First-principles data

- NiCo3 (space group No. 166): DFT-r2SCAN magnetic moment per atom 1.55 μ_B/atom
- CoPt3Cu2 (space group Pmm2): DFT-r2SCAN magnetic moment per atom 0.46 μ_B/atom
- RuPbTeO6 (space group No. 149), (11-20) facet, 5.3 Å thick: HLE16 magnetic moment per atom 0.00 μ_B/atom
- Co5FeZr6 (space group No. 65), (010) facet, 20.0 Å thick: DFT-HSE06 magnetic moment per atom 0.41 μ_B/atom
- Cu2GdGe2 (space group No. 139), (100) facet, 8.1 Å thick: DFT-r2SCAN magnetic moment per atom 1.51 μ_B/atom
- Be2Nd2SiO7 (space group P-421m): DFT-r2SCAN magnetic moment per atom 0.50 μ_B/atom [experiment: saturation moment per atom 0.2033 μB (2 K, field-saturated magnetisation at 12 T)]
- Ti2CoZn (space group P4/mmm), (110) surface, 8.5 Å film: SOGGA magnetic moment per atom 0.16 μ_B/atom
- USeTe (space group Pnma): DFT-PBEsol magnetic moment per atom 0.67 μ_B/atom [experiment: saturation moment per atom 0.3 μB (PbCl2 type)]
- GdCoSi3 (space group I4mm): BEEF-vdW magnetic moment per atom 1.37 μ_B/atom
- VRb2Cl3F (space group No. 71), (100) facet, 6.3 Å thick: DFT-PBEsol (remark: not the ground state) magnetic moment per atom 0.43 μ_B/atom
- IrLa2MgO6, film with its surfaces parallel to the (010) planes, ≈8-Å-thick layer: SOGGA magnetic moment per atom 0.10 μ_B/atom
- Ga5Mn2 (space group No. 127): HISS magnetic moment per atom 1.04 μ_B/atom [experiment: saturation moment per atom 0.3871 μB (magnetisation measurement)]
- ZnPt2Fe (space group No. 123), (110) facet, 7.8 Å thick: DFT-HSE06 magnetic moment per atom 0.93 μ_B/atom
- CrTl2F6 (space group No. 164): r²SCAN+rVV10 magnetic moment per atom 0.22 μ_B/atom
- VAgK2Cl6 (space group No. 164), (10-10) facet, 11.9 Å thick: DFT-HSE06 magnetic moment per atom 0.20 μ_B/atom
- ULaAs2 (space group No. 123): DFT-r2SCAN (remark: doubtful: the run may have ended in a false, metastable or unconverged electronic or spin state) magnetic moment per atom 0.70 μ_B/atom